formula  space group  case  theory  remark  workfunction [eV]  experiment
Hf2ZrCN2(10-10)  P-3m1, No. 164  8.4 Å thick layer  optB88-vdW  -  4.07  -
WMo5(100)  C2/m, No. 12  11.5 Å thick layer  rev-vdW-DF2  -  4.39  -
rock-salt TaC  Fm-3m  (001) surface, 6.7 Å film  MS2  -  3.46  work function 4.3 eV ((001) face, experiment quoted from Aizawa)
LaSn2  Cmmm  (100) surface, 4.5 Å film  PBEsol  -  3.33  -
RuAl2(100)  I4/mmm, No. 139  9.4 Å thick layer  PBEsol  -  4.36  -
orthorhombic CV2(010)  -  11.4 Å thick layer  PBEsol  -  3.62  -
AgCuSn(001)  I4/mmm, No. 139  6.4 Å thick layer  PBEsol  doubtful: the k-mesh, or the interpolation on it, may be too coarse  4.09  -
NiTe (nickel(II) telluride)  R-3m, No. 166  2D sheet, 3L  r2SCAN  -  4.67  -